Computed values

formula, symmetry, case, measured, theory, result
Ta2NbC3, P-6m2, -, -, PET-OMAD-S (machine-learned potential), volume 11 Å³ per atom
GaInO3, R3c, +1.5% biaxial strain in the (0001) plane, -, WC, "hole mass (harmonic mean over directions) 1.562 m_e; energy relative to the unstrained cell 5.829 meV/atom; mean in-plane stress, positive in tension 5.449 GPa"
ordered Mg0.5Cd0.5Ag, No. 225, -, -, PBEsol+D3(BJ), density of states within about 0.2 eV of the Fermi level 0.252 states/eV per atom; mean Fermi velocity 13.96 10⁵ m/s
AlGaO3, No. 8, -, "AlGaO3 (alloy, R-3c): band gap = 6.45 eV (film, XPS energy-loss onset)", HSE06@PBE, theoretical band gap 4.8 eV